DFT results

r²SCAN gives Li2CdSiTe2Se2 (No. 5) an incompressibility of 34 GPa. MACE-MPA-0 (machine-learned potential) gives mercury selenide (HgSe) (No. 36) an incompressibility of 40 GPa. Experimentally, HgSe (zinc blende, F-43m) has a bulk modulus of 51.6 GPa (high-pressure elastic constant measurement). GGA-PBEsol gives BaPd2Au (No. 166) an incompressibility of 61 GPa. GGA-PBEsol gives TaCrMo4 (P2/m) an incompressibility of 262 GPa. PET-OMat-S (machine-learned potential) predicts that Zr2GaSeS3 (No. 12) has an incompressibility of 34 GPa. MACE-MPA-0 (machine-learned potential) predicts that HfNbCSn (No. 164) has an incompressibility of 171 GPa. PET-OMat-S (machine-learned potential) predicts that FeRh4Si2 (No. 166) has an incompressibility of 196 GPa. HSE06+D3(BJ) predicts that digallium pentatelluride (Ga2Te5) (No. 12) has an incompressibility of 28 GPa. GGA-PBEsol predicts that Sc4GeO8 (No. 12) has an incompressibility of 132 GPa. GGA-PBEsol gives CoPd3Se6 (No. 148) an incompressibility of 70 GPa. r²SCAN gives Ba2ZrTaO6 (No. 225) an incompressibility of 177 GPa. GGA-PBEsol predicts that ordered InP0.25As0.75 (No. 31) has an incompressibility of 58 GPa. SevenNet-l3i5 (machine-learned potential) gives Pt6Zn2Pb3Sb (No. 6) (remark: doubtful: it relaxed to a cell whose proportions differ from the given one's by over 8%) an incompressibility of 97 GPa. SevenNet-l3i5 (machine-learned potential) predicts that Ba2La6Te3S5 (Imm2) has an incompressibility of 52 GPa. SevenNet-0 (machine-learned potential) gives Na3AgTe4O14 (No. 12) an incompressibility of 92 GPa. r²SCAN predicts that Mg2Hg4Se5S (No. 1) has an incompressibility of 51 GPa. MEAM (force field) predicts that MnNi2 (No. 141) has an incompressibility of 170 GPa. DFT-LDA predicts that Rb2LiHgF6 (No. 225) has an incompressibility of 62 GPa. GGA-PBEsol gives Y6Al2O (Fm-3m) an incompressibility of 68 GPa. MACE-MPA-0 (machine-learned potential) predicts that In3Ga4P2As5 (Cm) has an incompressibility of 61 GPa. HSE gives Hf2RhAl3 (R-3m) an incompressibility of 151 GPa. r²SCAN gives Li2NiCu9 (No. 164) an incompressibility of 129 GPa. MACE-MPA-0+D3(BJ) (machine-learned potential) gives K2PtIBr3 (No. 38) an incompressibility of 13 GPa. MACE-MPA-0 (machine-learned potential) gives Sc5SiSe4S (No. 12) an incompressibility of 63 GPa.